monoclinic CaSr₅O₆ (C2/m, no. 12), -2% (010) biaxial strain
functional: PBEsol
mean atomic volume: 15.9 A^3/atom

tetragonal TaP (I4₁md, no. 109)
functional: HSE06
mean atomic volume: 15.5 A^3/atom

PtNi3Ge4 (Pm), +4.5% uniaxial strain along [010]
functional: PBEsol
mean atomic volume: 14.1 A^3/atom

rhombohedral CuMgNa₂F₆ (R3, no. 146)
functional: r2SCAN
mean atomic volume: 11.7 A^3/atom

cubic InCoMn₂ (F4̄3m, no. 216), +1.2% (001) biaxial strain
functional: PBEsol
remark: doubtful
mean atomic volume: 13.4 A^3/atom

tetragonal Co₃Cr (I4/mmm, no. 139), +1% (001) biaxial strain
functional: PBEsol
remark: doubtful
mean atomic volume: 10.3 A^3/atom

tetragonal Sn₂AuCuLa (I4̄m2, no. 119)
functional: r2SCAN+SOC
mean atomic volume: 23.2 A^3/atom

tetragonal Al₃Ru₂ (I4/mmm, no. 139), -1.5% (001) biaxial strain
functional: PET-OMAD-S (machine-learned potential)
mean atomic volume: 13.2 A^3/atom

BaSrNiSbO6 (F-43m), +1% biaxial strain in the (001) plane
functional: PBEsol
mean atomic volume: 12.5 A^3/atom

SrCa2TeN4 (Pmn21)
functional: PET-MAD-S 1.6 (machine-learned potential)
mean atomic volume: 18.3 A^3/atom

3R-TaS2 (R3m), +1% uniaxial strain along [1-100]
functional: rev-vdW-DF2
mean atomic volume: 19.4 A^3/atom
measured: unstrained TaS2 (Fmm2): volume 35.06 Å³/atom (diffraction)

cubic Pt₇Zr (Fm3̄m, no. 225), +1.5% [111] uniaxial strain
functional: MACE-MPA-0 (machine-learned potential)
mean atomic volume: 16.4 A^3/atom

orthorhombic In₇Ge₅ (Pmm2, no. 25)
functional: r2SCAN
mean atomic volume: 23.4 A^3/atom

In3GaAl3N7 (R3m)
functional: PBEsol
mean atomic volume: 12.7 A^3/atom

orthorhombic PdNbSi (Pnma, no. 62)
functional: PET-OMAD-S (machine-learned potential)
mean atomic volume: 14.8 A^3/atom

monoclinic In₅AgAuPd₅ (Cm, no. 8)
functional: PBEsol
mean atomic volume: 20.0 A^3/atom

orthorhombic FeLaSe₃ (Pnma, no. 62), spin polarization neglected
functional: r2SCAN
mean atomic volume: 21.7 A^3/atom

cubic GaWCl₆ (F4̄3m, no. 216)
functional: SOGGA
mean atomic volume: 26.1 A^3/atom

monoclinic Ta₂Se₃ (P2₁/m, no. 11), +1.5% (001) biaxial strain
functional: PBEsol
mean atomic volume: 19.7 A^3/atom

hexagonal SnNi₃
functional: PET-MAD-S 1.6 (machine-learned potential)
mean atomic volume: 12.5 A^3/atom
measured: volume 12.89 Å³/atom (diffraction)

monoclinic SnCdGeO₅ (C2/c, no. 15)
functional: r2SCAN
mean atomic volume: 12.8 A^3/atom

monoclinic HfIn₂MgN₄ (P2/m, no. 10)
functional: r2SCAN
mean atomic volume: 11.8 A^3/atom

tetragonal CuMo₂Nb₃ (P4/mmm, no. 123)
functional: PET-OMat-S (machine-learned potential)
mean atomic volume: 16.5 A^3/atom

trigonal AuPdV₂S₄ (P312, no. 149), +0.5% [0001] uniaxial strain
functional: r2SCAN
mean atomic volume: 16.4 A^3/atom

WTa3S8 (P-6m2)
functional: r2SCAN+rVV10
mean atomic volume: 19.3 A^3/atom

cubic PdSe₂ (Pa3̄, no. 205), 4 GPa
functional: PBEsol
mean atomic volume: 18.7 A^3/atom
measured: PdSe2 (Pbca) at ambient pressure: volume 21.20 Å³/atom (diffraction)

Pb4PtSe2Te3 (I4mm)
functional: PET-OMat-S (machine-learned potential)
mean atomic volume: 30.8 A^3/atom

orthorhombic TaV₁₅ (Cmmm, no. 65)
functional: PET-OMat-S (machine-learned potential)
mean atomic volume: 13.8 A^3/atom

cubic Kr (Im3̄m, no. 229)
functional: rVV10
remark: doubtful: two programs disagree under rVV10
mean atomic volume: 43.1 A^3/atom

Bi4Ti3O12 (I4/mmm), at 7.5 GPa
functional: PET-MAD-S 1.6 (machine-learned potential)
mean atomic volume: 11.9 A^3/atom
measured: Bi4Ti3O12 (Fmmm) at ambient pressure: volume 12.97 Å³/atom (diffraction)

NbAl8 (I4/mmm)
functional: HSE06
mean atomic volume: 16.3 A^3/atom

trigonal GaCdInF₆ (P312, no. 149)
functional: PBEsol
mean atomic volume: 16.9 A^3/atom